Compound	Space group	Case	Functional	Remark	Result	experimental value
CrAg3Te4	Ima2	-	mBEEF	doubtful: it includes the strain energy of another functional's geometry	ΔHf -0.09 eV atom⁻¹	-
Zn4SSe3	Amm2	-1% uniaxial strain along [010]	Stillinger-Weber (force field)	-	E(ε) − E(0) 0.604 meV/atom; stress along the uniaxial loading direction (positive for tension) -0.886 GPa	-
C2H6N4Se2	P21/c	-	r²SCAN+D3(BJ)	-	lowest optical phonon frequency at Γ (imaginary shown as negative) 51.48 cm⁻¹	-
Mn6NiBi2	P-62m	-3% biaxial strain in the (10-10) plane	MACE-MPA-0 (machine-learned potential)	-	volume 16.8 Å³ per atom	-
ScInPbBr6	P312	-	SevenNet-l3i5 (machine-learned potential)	-	ΔHf -1.33 eV atom⁻¹	-
YAsO4 (yttrium arsenate)	P21/c	-	r²SCAN	-	D_calc 5.736 g/cm^3; average nearest-neighbor distance ⟨dNN⟩ 1.866 angstrom; cell length a 5.189 angstrom; b-axis length 4.978 angstrom; unit-cell parameter c 5.179 angstrom; β (conventional cell) 99.60 °	YAsO4 (chernovite, I41/amd): density = 4.866 g/cm³ (single crystal, calculated from X-ray cell)
Ag3PS4 (silver thiophosphate)	I-42m	-2% biaxial strain in the (001) plane	PET-MAD-S 1.6 (machine-learned potential)	-	E(ε) − E(0) 2.614 meV/atom; half-trace of the in-plane stress tensor (compression negative) -0.983 GPa	-
LaAsO4 (lanthanum arsenate)	I41/amd	-	HSE06	-	elastic stiffness c33 280.3 GPa; elastic stiffness c44 43.21 GPa; ν_VRH 0.347; longitudinal sound speed in the polycrystalline material 5.668 km s⁻¹; transverse acoustic velocity vT in polycrystalline form 2.742 km s⁻¹; Debye temperature from elastic wave velocities 372.6 K	-
Sc2Nb6AsP3	Amm2	-	r²SCAN	-	computed band gap 0.00 eV	-
rock-salt HgSe	Fm-3m	-	vdW-DF3-opt1	-	volume 23.3 Å³ per atom	HgSe (F-43m): volume = 28.07 Å³/atom (diffraction)
CsMnBr3 (cesium manganese bromide)	P63/mmc	-	BEEF-vdW	not the ground state	net magnetization 1.00 Bohr magnetons per atom	-
C3H3BrN2O3	P21/m	+0.5% biaxial strain in the (001) plane	HSE06+D3	-	cell length a 6.865 angstrom; b-axis length 6.423 angstrom; unit-cell parameter c 7.032 angstrom; D_calc 2.182 g/cm^3; average nearest-neighbor distance ⟨dNN⟩ 1.270 angstrom; shortest N–neighbor distance in the first coordination shell 1.221 angstrom	-
CsHgN3O6	R3	-	r²SCAN	doubtful: two programs disagree under PBEsol	conduction-band effective mass 0.45 m_e	-
NbMo3Se6Te2	P3m1	+0.8% biaxial strain in the (0001) plane	rev-vdW-DF2	-	volume 22.2 Å³ per atom	-
CsAgO	I4/mmm	-	r²SCAN	-	bulk modulus B 25 GPa	-
CdHg2S2Se	Cmc21	at 4.5 GPa	Stillinger-Weber (force field)	-	volume 24.3 Å³ per atom	-